Computed values

Within DSH, Au substituting for Mg (next to 2 S and 4 Se) in Mg5S4Se in I4/mmm (1 in 25) (remark: doubtful) is found to have a net spin moment of the cell of 0.500 μB and a largest spin moment on one atom of 0.135 μB.
CrTa<sub>3</sub>Se<sub>8</sub> in P-6m2 was studied in rVV10 (remark: not the ground state), where its density of states within about 0.4 eV of the Fermi level equals 0.665 states/eV per atom, its spin polarisation near the Fermi level equals 12.76 % and its largest spin moment on one atom equals 2.289 μB.
Within LDA, Ti<sub>3</sub>ZrSe<sub>8</sub> in P2/m is found to have a density of states within about 0.4 eV of the Fermi level of 0.358 states/eV per atom.
Substitutional I on the Te site (I<sub>Te</sub>) (next to 4 Pb and 2 Sn) in SnPbSTe in P-1 (substitution level 1/8) was studied in r2SCAN (remark: doubtful: it includes the strain energy of another functional's geometry), where its substitution energy equals 0.05 eV.
the Pt<sub>2</sub>Fe(0 0 1) surface in I4/mmm (5.7 Å thick layer) was studied in MS-B86bl, where its work function equals 5.11 eV.
Within PET-OMAD-S (machine-learned potential), Sc4TiIr5 in P4/mmm is found to have a formation energy of -0.97 eV per atom.
Within PBEsol, PbCa<sub>2</sub>O<sub>4</sub> in Fmmm (remark: doubtful: it relaxed to a cell whose proportions differ from the given one's by over 8%) is found to have a volume of 15.0 Å³ per atom. Experiment gives PbCa2O4 (Pbam) a volume of 13.73 Å³/atom (diffraction).
the AlSr<sub>2</sub>O<sub>4</sub>(0 0 1) surface in I4/mmm (12.4 Å thick layer) was studied in r2SCAN, where its mean distance to the nearest neighbour equals 2.092 Å, its distance between the film's outermost nuclei equals 10.11 Å and its shortest distance between two atoms equals 1.893 Å.